{"formula": "IrNiSi", "sg": "#216", "case": "(110) face, 15.4 Å film", "xc": "v2-sregTM", "work function [eV]": 5.06}
{"formula": "Ni2AuCu", "sg": "#99", "case": "(110) face, 3.8 Å film", "xc": "HSEsol", "remark": "doubtful", "magnetic moment [μB/atom]": 0.46}
{"formula": "BaAu3Ge", "sg": "#12", "case": "substitutional antimony impurity at the germanium site (Sb_Ge), 1 in 6", "xc": "PBEsol", "lattice constant a [Å]": 9.099, "lattice constant b [Å]": 9.128, "lattice constant c [Å]": 5.538, "mean distance from the doped site to its 5 nearest neighbours [Å]": 2.707, "change in volume per atom [%]": 1.437}
{"formula": "Ta2MoGe2Si4", "sg": "C2", "case": "(001) surface, 6.6 Å film", "xc": "HSE06", "calculated band gap [eV]": 0.00}
{"formula": "Pd6AuSb2", "sg": "#12", "case": "(010) face, 8.3 Å film", "xc": "r2SCAN", "surface energy [J/m2]": 1.13}
{"formula": "cubic BaF2", "case": "substitutional cesium impurity at the barium site (Cs_Ba), 1 in 8", "xc": "PBEsol", "net spin moment of the cell [μB]": 1, "largest spin moment on one atom [μB]": 0.081}
{"formula": "CaNiGa2", "sg": "#63", "xc": "MACE-MPA-0 (machine-learned potential)", "volume [Å³/atom]": 18.1, "experiment": "volume = 18.29 Å³/atom (293 K, diffraction)"}
{"formula": "SrMgZn2Ge2", "sg": "#164", "case": "(11-20) face, 10.7 Å film", "xc": "r2SCAN+SOC", "density of states within about 0.2 eV of the Fermi level [states/eV per atom]": 0.104}
{"formula": "Rb2AgRhCl6", "sg": "#225", "xc": "PET-OMat-S (machine-learned potential)", "lowest optical phonon at the zone centre (negative if imaginary) [cm⁻¹]": -38.29}
{"formula": "TeO3", "sg": "#12", "case": "ultrathin sheet, 2 layers", "xc": "r2SCAN+D3(BJ)", "electron effective mass [m_e]": 0.45}
{"formula": "ordered CdAl0.25Ga0.75AsS", "sg": "#160", "xc": "SevenNet-0 (machine-learned potential)", "elastic Debye temperature [K]": 216.3}
{"formula": "Sc6RuGe2", "sg": "#189", "case": "(10-10) face, 12.5 Å film", "xc": "N12", "calculated band gap [eV]": 0.00}
{"formula": "ordered RbMg0.5Cd0.5F3", "sg": "#123", "case": "substitutional aluminum impurity at the cadmium site (Al_Cd), 1 in 4", "xc": "HSE06", "calculated widest gap near the Fermi level [eV]": 6.384, "calculated gap between filled and empty levels [eV]": 0.000}
{"formula": "MgNi4P2", "sg": "#166", "xc": "PET-OMat-S (machine-learned potential)", "volume [Å³/atom]": 12.7}
{"formula": "HfZr2TiN4", "sg": "I-4m2", "case": "neutral N vacancy (next to 1 Hf, 2 Ti and 3 Zr), 32-atom cell, from the pure elements", "xc": "PBEsol", "formation energy [eV]": 3.19}
{"formula": "MgNb17C9", "sg": "Cm", "xc": "r2SCAN-L", "density of states within about 0.4 eV of the Fermi level [states/eV per atom]": 0.510}